Task: estimate the PBE+D4 result for the (0001) face of covellite CuS (5.4 Å thick film).
Answer: work function 4.53 eV

Q: What does DFT-PBEsol give for a Bi_{Sn} center in hexagonal ordered Si₀.₅Ge₀.₂₅Sn₀.₂₅ [P6̄m2, hexagonal] (1 of 8 replaced)?
A: The density of states within about 0.4 eV of the Fermi level is 0.175 states/eV per atom.

Task: estimate the DFT-PBEsol result for the (112̄0) face of hexagonal AuNaSe [P6₃/mmc, hexagonal] (8.8 Å thick film).
Answer: electron affinity 3.21 eV

Q: What does DFT-PBEsol give for cubic Hf₄O₁₂SnZn₃ [Im3̄, cubic]?
A: The formation energy is -2.65 eV/atom.

Task: estimate the DFT (LDA) result for cubic O₃SrZr [Pm3̄m, cubic].
Answer: volume 13.8 Å³/atom
As measured, O3SrZr (Pnma) has a volume of 13.79 Å³/atom (diffraction).

Task: estimate the DFT (LDA) result for the (001) face of tetragonal AlN₃Sc₂ [I4/mmm, tetragonal] (13.1 Å thick film).
Answer: electron affinity 3.34 eV

Task: estimate the HSE06@PBE result for the (110) face of tetragonal ClCsITl [P4mm, tetragonal] (3.4 Å thick film).
Answer: ionization potential 5.40 eV

Task: estimate the DFT-PBE result for the (010) face of orthorhombic Ge₂Ti [Immm, orthorhombic] (7.0 Å thick film).
Answer: density of states within about 0.2 eV of the Fermi level 0.628 states/eV per atom

Q: What does r²SCAN0 give for Ga3AlAs4 [P3m1]?
A: The calculated widest gap near the Fermi level is 2.379 eV and the calculated gap between filled and empty levels is 2.379 eV.
When Ga0.75Al0.25As (alloy, F-43m) is measured, the band gap is 1.81 eV (film, 300 K, direct, reflectivity).

Q: What does DFT-PBEsol give for a Ga_{Mg} center in MgMnO₃ ilmenite (1 of 8 replaced)?
A: The net spin moment of the cell is 0.958 μB and the largest spin moment on one atom is 2.778 μB.

Task: estimate the DFT-PBE result for SnSiO4 [C2221].
Answer: lattice constant a 7.432 Å, lattice constant b 7.442 Å and lattice constant c 7.571 Å

Q: What does DFT (LDA) give for the (100) surface of Mo2CSi [Pmn21] (4.5 Å film) (remark: doubtful: it includes the strain energy of another functional's geometry)?
A: The surface energy is 3.10 J/m2.

Task: estimate the DFT-PBEsol result for a (010)-cut slab of ordered PtGe₀.₅Si₀.₅ (~12 Å thick, indexed on the ordered crystal's axes, outermost Ge replaced by Pd).
Answer: density of states within about 0.2 eV of the Fermi level 0.326 states/eV per atom

Task: estimate the DFT-r2SCAN result for orthorhombic C₃Ge₂Sn [Imm2, orthorhombic].
Answer: formation energy 0.48 eV/atom

Q: What does PBE0@PBE give for monoclinic Al₂Ga₂O₈Si [C2/m, monoclinic]?
A: The calculated widest gap near the Fermi level is 6.227 eV and the calculated gap between filled and empty levels is 6.227 eV.

Q: What does DFT-PBEsol give for the (010) face of orthorhombic SSn [Pnma, orthorhombic] (8.1 Å thick film)?
A: The ionization potential is 5.14 eV.
As measured, SSn (Pnma) has an ionisation energy of 4.71 eV (single crystal, 300 K, XPS).

Task: estimate the DFT-PBEsol result for the (112̄0) face of 2H-CuO₂Sc [P6₃/mmc, hexagonal] (6.4 Å thick film).
Answer: surface energy 1.05 J/m2

Task: estimate the DFT-PBEsol result for the (11-20) surface of Cs4CdAsP [R3m] (12.4 Å film).
Answer: ionization potential 2.32 eV

Task: estimate the HSE06+D3(BJ) result for the (010) face of monoclinic AlAs₂B₃P₂ [Cm, monoclinic] (6.8 Å thick film).
Answer: ionization potential 5.60 eV

Q: What does PET-OMAD-S (machine-learned potential) give for rhombohedral ordered HgSe₀.₄Te₀.₆ [R3m, rhombohedral]?
A: The shear modulus (Hill average) is 12.09 GPa, the Young's modulus (Hill average) is 33.18 GPa, the elastic constant C11 is 64.23 GPa, the elastic constant C12 is 34.22 GPa, the elastic constant C13 is 30.46 GPa and the elastic constant C33 is 71.46 GPa.

Q: What does DFT-r2SCAN give for hexagonal AlNW₂ [P6₃/mmc, hexagonal]?
A: The density of states within about 0.4 eV of the Fermi level is 0.496 states/eV per atom.

Q: What does DFT-PBE give for P substituting for Se in MoNbS2Se2 [P-6m2] (1 in 8)?
A: The density of states within about 0.4 eV of the Fermi level is 0.399 states/eV per atom.

Task: estimate the r²SCAN+rVV10 result for RhCo2Ni2 [Immm].
Answer: calculated band gap 0.00 eV

Task: estimate the PW91 result for rhombohedral Ga₂InO₆Sc [R3, rhombohedral].
Answer: calculated widest gap near the Fermi level 2.864 eV and calculated gap between filled and empty levels 2.864 eV

Task: estimate the DFT-r2SCAN result for Zr substituting for Nb in Ti5NbN6 [P-3m1] (1 in 4).
Answer: density of states within about 0.4 eV of the Fermi level 0.412 states/eV per atom

Task: estimate the DFT-PBEsol result for monoclinic AlNbO₈ScTa [P2, monoclinic].
Answer: energy of mixing from Sc2TaNbO8 and Al2TaNbO8 in the P2 structure 18.64 meV/atom

Task: estimate the PET-OMAD-S+D3(BJ) (machine-learned potential) result for a 2D sheet of 3R-MoSe₂ (layer count 2).
Answer: cleavage energy 0.89 J/m2

Q: What does PET-OMat-S (machine-learned potential) give for hexagonal MoN₂Zr [P6̄m2, hexagonal]?
A: The elastic constant C44 is 118.8 GPa, the Poisson's ratio (Hill average) is 0.309, the longitudinal speed of sound in a polycrystal is 7.166 km/s, the transverse speed of sound in a polycrystal is 3.769 km/s and the elastic Debye temperature is 565.1 K.

Task: estimate the DFT-PBEsol result for the (110) face of half-Heusler GePtTi (12.5 Å thick film).
Answer: calculated smallest direct gap 0.173 eV

Task: estimate the DFT-r2SCAN result for monoclinic CGeSi₂ [Cm, monoclinic].
Answer: density of states within about 0.4 eV of the Fermi level 0.091 states/eV per atom

Task: estimate the EAM (force field) result for orthorhombic Ag₃CuNi₂ [Amm2, orthorhombic].
Answer: transverse speed of sound in a polycrystal 1.909 km/s and elastic Debye temperature 261.5 K

Task: estimate the MACE-MPA-0+D3(BJ) (machine-learned potential) result for a neutral V_{S} center (site 2 of 3) in trigonal ordered Hf₀.₅Zr₀.₅S₁.₅Se₀.₅ [P3m1, trigonal] (24-atom host supercell, chemical potentials taken from the elemental phases).
Answer: formation energy 3.87 eV